Simulation summary

Crystal; Symmetry; Method; Remark; E_form [eV per atom]; measured
orthorhombic perovskite FeO3Tb; -; hybrid DFT (HSE06); -; -2.8; formation enthalpy -1384 kJ/mol, or -2.869 eV/atom (compiled experimental thermochemistry)
Heusler-type Mn3Si; -; r2SCANh; -; -0.1; formation enthalpy -136.8 kJ/mol
hexagonal GePd2; P-62m; DFT (r2SCAN); -; -0.5; -
O5S2Sm2Ti2; I4/mmm; vdW-DF2; -; -3.2; -
Mg2Pb; Fm-3m; HSE06+D3; -; -0.1; formation enthalpy -52.72 kJ/mol
pyrochlore-type La2O7Zr2; -; vdW-DF2; -; -3.9; formation enthalpy -4102 kJ/mol (powder, 298 K, high-temperature oxide melt drop solution calorimetry)
Ba3MgTa2O9; P-3m1; HSE06, corrected for spin-orbit coupling; -; -3.1; -
B19 PdTi; Pmma; MS2; -; -0.6; -
MnPSe3; R-3; B3LYP; it relaxed far from the starting structure; -0.5; -
Al3Pt2; P-3m1; r2SCAN, corrected for spin-orbit coupling; -; -1.1; formation enthalpy -475 kJ/mol, or -0.9846 eV/atom (quoted from the de Boer and Pretorius compilations)
B2CNi2Y; I4/mmm; r2SCAN+D3; -; -0.6; -
wurtz-kesterite Li2Se4SnZn; -; DFT-LDA; -; -0.8; -
Au2K2S4Sn; P-1; LAK; -; -0.9; -
Ba8S15Sn4; Pca2_1; r2SCAN0; -; -1.8; -
layered LiO2V; R-3m; optB88-vdW; -; -2.5; -
2H-Se2W; -; r2SCAN, corrected for spin-orbit coupling; -; -0.6; formation enthalpy -190 kJ/mol (at 298 K)
L10 FePt; P4/mmm; r2SCAN+rVV10; -; -0.3; formation enthalpy -45.9 kJ/mol (give or take 0.02)
cotunnite (Cl2Pb); Pnma; HSE06, corrected for spin-orbit coupling; -; -1.1; formation enthalpy -1.242 eV per atom (at 298 K)
trirutile MgO6Ta2; -; r2SCAN+D3; -; -3.2; -
marshite (CuI); -; r2SCAN+rVV10; -; -0.2; formation enthalpy -67.8 kJ/mol (marshite, 298 K)
monoclinic CaO6Sr2W; -; PBE+U; -; -3.0; -
O6SrTa2; Pnma; DFT-LDA; -; -3.4; -
Ag2I3O11V; Pbca; B3LYP; -; -0.7; -
alpha-BeO4S; -; MS2; -; -1.9; formation enthalpy -1200.8 kJ/mol (tetragonal, 298 K)
PbAlO(BO3); Pnma; DFT (PBEsol); -; -2.4; -
Cr3C2; Pnma; DFT (r2SCAN); -; 0.0; formation enthalpy -88.8 kJ/mol (orthorhombic, 298 K)
RhSn2; I4/mcm; B3LYP; -; -0.3; -
Na2Mg(CO3)2; R-3; revPBE+D3; -; -1.9; -
vacancy-ordered double perovskite Cs2SnBr6; Fm-3m; vdW-DF2; -; -1.3; -
MnSiO3; P21/c; B3LYP; -; -2.7; MnSiO3 (rhodonite, P-1): formation enthalpy -1320.9 kJ/mol (298.15 K)
L12 CrPt3; Pm-3m; HSEsol; -; -0.3; -
perovskite F3KZn; Pm-3m; revTPSS; -; -2.5; -